PBEsol gives TiOHCl (#25) ((001) plane strained biaxially by +0.8%) a calculated E_g of 0.00 eV.
PBEsol predicts that TaZrN2 (P-6m2) has a N(E) within ~0.2 eV of E_F of 0.472 states/eV per atom and an average electron speed at the Fermi level of 3.464 10⁵ m/s.
As measured, unstrained GaN (P63mc) has a volume of 11.52 Å³/atom (diffraction). r2SCAN gives GaN ([0001] axis strained uniaxially by -1%) an average volume per atom of 11.4 Å³/atom.
PET-MAD-S 1.6+D3(BJ) (machine-learned potential) predicts that 3C-GeC has a compression modulus of 184 GPa.
vdW-DF-cx predicts that BaMgGe (#216) has a compression modulus of 34 GPa.
LDA gives NaYAsBr (#160) (at p = 8 GPa) a lowest zone-center optical phonon frequency (negative if imaginary) of 115.5 cm-1.
PBEsol gives Sr₂InSbS₆ (#25) a N(E) within ~0.2 eV of E_F of 0.035 states/eV per atom.
PET-MAD-S 1.6 (machine-learned potential) predicts that CsLiMoS₄ (#216) (remark: without LO-TO splitting) has a highest-frequency Γ mode without LO–TO splitting of 505 cm-1.